DFT results

Task: estimate the Tersoff (force field) result for wurtzite GaAs.
Answer: volume 23 Å³ per atom
When GaAs (F-43m) is measured, the volume is 22.59 Å³/atom (diffraction).

Q: What does GGA-PBE give for orthorhombic lutetium rhodium cobalt carbide Lu2RhCoC2 (space group Pmmm)?
A: The volume is 15 Å³ per atom.

Q: What does GGA-PBEsol give for a 2D sheet of Zn2PI (constrained to the Zn2PBr lattice) (remark: doubtful)?
A: The electron affinity is 2.6 eV.

Task: estimate the vdW-DF-cx result for moschelite (HgI) (pressure: 1 GPa).
Answer: hole mass (harmonic mean over directions) 0.449 m_e

Task: estimate the HSE06@PBE result for cubic GeBr4 (space group P-43m).
Answer: calculated smallest direct gap 3.571 eV

Q: What does rSCAN give for monoclinic Hf3Si3N8 (space group C2) (remark: doubtful: it includes the strain energy of another functional's geometry)?
A: The formation energy is -1.5 eV per atom.

Q: What does HSE06 give for orthorhombic lead bismuth tantalum oxide Pb2BiTaO6 (space group Pmm2)?
A: The calculated band gap is 2.2 eV.

Task: estimate the PBEsol+U result for triclinic lutetium silver vanadium oxide LuAgV4O12 (space group P-1) (+1% (001) biaxial strain) (remark: doubtful).
Answer: electron effective mass 3.16 electron masses

Task: estimate the LDA result for monoclinic ordered Sn0.25Ge0.75Se (space group Pm) (remark: doubtful: it includes the strain energy of another functional's geometry).
Answer: formation energy -0.2 eV per atom

Q: What does LDA give for wurtzite MgTe (space group P6_3mc) (+1.6% (11-20) biaxial strain)?
A: The volume is 34 Å³ per atom.
In experiments on unstrained MgTe (P63mc), the volume is 32.42 Å³/atom (diffraction).

Task: estimate the PW91 result for Pt2Au2CdGe (space group P-6m2) (at 1.5 GPa).
Answer: density of states within about 0.2 eV of the Fermi level 0.393 states/eV per atom

Task: estimate the PET-OMat-S (machine-learned potential) result for orthorhombic titanium niobium silicide TiNbSi4 (space group F222) (-1.2% (010) biaxial strain).
Answer: energy relative to the unstrained cell 5.601 meV/atom and mean in-plane stress, positive in tension -5.239 GPa

Task: estimate the PBE+D3(BJ) result for wurtzite BN (uniaxially strained by +1% along [0001]).
Answer: static dielectric constant 7
Measurements on unstrained BN (phase not stated) find a static permittivity of 7.1 (298 K, from infrared measurement).

Q: What does GGA-PBEsol give for a 2D sheet of Hg3AsSe4I (biaxial in-plane strain ε = +0.5%)?
A: The energy relative to the unstrained cell is 0.220 meV/atom and the mean in-plane stress, positive in tension is 0.145 N/m.

Task: estimate the PET-OMAD-S (machine-learned potential) result for SiC (space group R3m).
Answer: volume 11 Å³ per atom
In the lab, SiC (P3m1) shows a volume of 10.34 Å³/atom (diffraction).

Task: estimate the GGA-PBE result for tetragonal Ag-In compound AgIn2 (space group I4/mmm) (pressure: 1 GPa).
Answer: change in volume -2.006 %